First-principles data

orthorhombic CoIn<sub>4</sub>Rh (Pmmm), 2:2 superlattice
functional: DFT (PBEsol)
E<sub>form</sub>: -0.2 eV per atom

orthorhombic CGe<sub>3</sub>Pb (Imm2)
functional: r2SCAN-L
remark: doubtful
DOS within ~0.4 eV of E<sub>F</sub>: 0.260 states/eV per atom

trigonal AlScTe<sub>2</sub> (P-3m1), 4:4 superlattice
functional: mBEEF
cell volume per atom: 25 Å³ per atom

monoclinic ordered GaAs<sub>0.25</sub>P<sub>0.25</sub>Sb<sub>0.5</sub> (C2/m), 1:1 superlattice
functional: DFT (r2SCAN)
DOS within ~0.4 eV of E<sub>F</sub>: 0.400 states/eV per atom

rhombohedral CdO<sub>3</sub>Ti (R3c)
functional: MACE-MPA-0+D3(BJ) (machine-learned potential)
cell volume per atom: 11 Å³ per atom
measured: CdO3Ti (Pna21): volume 11.03 Å³/atom (diffraction)

rhombohedral ordered AgInSe<sub>0.5</sub>S<sub>0.5</sub>Te (R3m), 1:1 superlattice
functional: hybrid DFT (HSE06)
calculated band gap E<sub>g</sub>: 0.0 eV

monoclinic ordered Ga<sub>2</sub>Se<sub>1.5</sub>S<sub>0.5</sub>Te (Cm)
functional: PBEsol+D3
remark: doubtful: it includes the strain energy of another functional's geometry
E<sub>form</sub>: -0.5 eV per atom

tetragonal AuC<sub>4</sub>CuRb<sub>2</sub> (P4/mmm), 3:3 superlattice
functional: N12-SX
E<sub>onset</sub> (α = 10 μm⁻¹): 3.051 eV
R at 589 nm: 11.87 %
n at 589 nm: 2.051
extinction coefficient at 589 nm: 0.000
n at 193 nm: 1.317
extinction coefficient at 193 nm: 0.584